With PBEsol, we obtain for Mg2PN3 (Cmc21) (+1% biaxial strain in the (100) plane) a V/N of 11 Å³ per atom. Measurements on unstrained Mg2PN3 (Cmc21) find a volume of 10.87 Å³/atom (diffraction).
Calculations on Na4Ag2BrCl5 (Cmmm) with r²SCAN yield a V/N of 22 Å³ per atom.
Calculations on Ac2Se2Te (P-3m1) with r²SCAN yield a V/N of 36 Å³ per atom.
With PBEsol, we obtain for Hg2SeTe (P3m1) (pressure: 0.5 GPa) a V/N of 31 Å³ per atom.
Calculations on GaAl2N2P (Cm) with PBEsol yield a V/N of 14 Å³ per atom.
With PBEsol, we obtain for HfPtGe (Pnma) a V/N of 17 Å³ per atom.
With MACE-MPA-0 (machine-learned potential), we obtain for Hf3NbC2N2 (Pmm2) a V/N of 12 Å³ per atom.
Calculations on SnS2 (tin disulfide) (P21/c) with HSE06+D3(BJ) yield a V/N of 26 Å³ per atom.